DFT results

[LDA] Hf4ZrTiN4O6 in Cm: theoretical min. direct gap = 2.367 eV
[DD-r²SCANH] NaCuSe in Cmme, +1% biaxial strain in the (001) plane: theoretical min. direct gap = 3.856 eV, median photon energy hν for optical transitions = 6.650 eV
[r²SCAN] Na2In2S3Te in C2, in the unit cell of Ag2In2S3Te: theoretical min. direct gap = 2.418 eV
[GW (G0W0@PBEsol)] Al2Ti2O7 in C2/m: theoretical min. direct gap = 5.507 eV
[DD-r²SCANH] Al5As4Sb in I-4: theoretical min. direct gap = 2.530 eV
[HSE06] cubic In2Ge2O7: theoretical min. direct gap = 3.195 eV [experiment: In2Ge2O7 (C2/m): band gap 4.43 eV]
[r²SCAN+rVV10] Li2SrCaMg2Si2N6 in C2: theoretical min. direct gap = 3.755 eV
[evGW@r²SCAN] BaSrO4 in C2/m, pressurized to 12 GPa: theoretical min. direct gap = 5.179 eV, median photon energy hν for optical transitions = 13.28 eV
[optB88-vdW] Bi2WO6 in C2/m, uniaxially strained by -1.5% along [010]: theoretical min. direct gap = 2.302 eV
[evGW0@r²SCAN] TiVO3 in R3c: theoretical min. direct gap = 1.040 eV
[LDA] C5F3BrOS in P21/c: theoretical min. direct gap = 3.045 eV
[mTASK] CsHgNO3Cl2 in P63/mmc, +1% (10-10) biaxial strain: theoretical min. direct gap = 4.351 eV [experiment: unstrained CsHgNO3Cl2 (P63/mmc): band gap 3.1 eV]
[HSE06] B20 FeSi, uniaxially strained by +3% along [110]: theoretical min. direct gap = 1.503 eV, E_strain = 12.41 meV/atom, uniaxial stress (tension positive) = 12.45 GPa [experiment: unstrained FeSi (cubic FeSi (B20), P213): smallest direct gap 0.07 eV (single crystal, 7 K, spectroscopic ellipsometry)]
[HSE06] AgZnSeH in R-3m: theoretical min. direct gap = 2.575 eV
[HSE06+D3] CO2 in Pbcn, -0.75% (100) biaxial strain: theoretical min. direct gap = 8.361 eV
[B3PW91] Ba3SrNb2O9 in P-3m1, uniaxially strained by +1.2% along [11-20]: theoretical min. direct gap = 4.767 eV